| formula | symmetry | case | method | remark | result | measured |
|---|---|---|---|---|---|---|
| monoclinic In2Al8P5Sb2As3 | Cm | - | MACE-MPA-0 (machine-learned potential) | - | longitudinal speed of sound in a polycrystal 5.626 km/s; transverse speed of sound in a polycrystal 2.955 km/s; elastic Debye temperature 341.1 K | - |
| VF4 | - | Sb_V in a sheet, site fraction 1/4 | LDA | - | work function 6.73 eV | - |
| Ag2Se | P212121 | - | PBE | - | calculated band gap 0.00 eV | band gap 0.2 eV (polycrystal) |
| orthorhombic ordered InSe0.5S0.5 | Pmn2_1 | (100) surface, 8.2 Å thick | PBE0@PBE | - | calculated smallest direct gap 2.835 eV | - |
| alpha-Co2Si | - | - | LDA | - | density of states within about 0.4 eV of the Fermi level 0.995 states/eV per atom; spin polarisation near the Fermi level -15.85 %; largest spin moment on one atom 0.495 μB | - |
| trigonal Li2HfN2 | P-3m1 | (10-11) surface, 10.0 Å thick | optB88-vdW | - | calculated band gap 1.16 eV | - |
| orthorhombic LiGe2N3 | Cmc2_1 | (110) surface, 9.6 Å thick | PBEsol | - | surface energy 1.45 J/m² | - |
| rhombohedral Li4CaMgSi2 | R3m | (11-20) surface, 4.5 Å thick | r²SCAN+D4 | - | ionization energy 2.97 eV | - |
| monoclinic PbZnS2 | Cm | - | LDA | - | calculated smallest direct gap 1.434 eV | - |
| FeCoSi4 | R-3m | (11-20) surface, 3.8 Å film | PBEsol | doubtful | density of states within about 0.2 eV of the Fermi level 0.782 states/eV per atom | - |
| wolframite-type ScTaO4 | P2/c | (010) surface, 11.3 Å film | r²SCAN+D3(BJ) | - | electron affinity 2.78 eV | - |
| SnGe5Si2 | R3m | neutral Ge vacancy (site 4 of 5), 32-atom cell | LDA | - | density of states within about 0.4 eV of the Fermi level 0.192 states/eV per atom | - |
| tetragonal scheelite BiVO4 | I41/a | (001) surface, 11.6 Å film | PBEsol | - | ionization energy 7.18 eV | - |
| zinc-blende Si0.5Ge0.5 | - | - | PW91 | - | volume 21.9 Å³ per atom | - |
| K2HgO2 | I4/mmm | - | MACE-MPA-0+D3(BJ) (machine-learned potential) | - | formation energy -1.25 eV per atom | - |
| rhombohedral ScInO3 | R3c | (11-20) surface, 10.8 Å thick | r2SCAN | - | ionization energy 6.81 eV | - |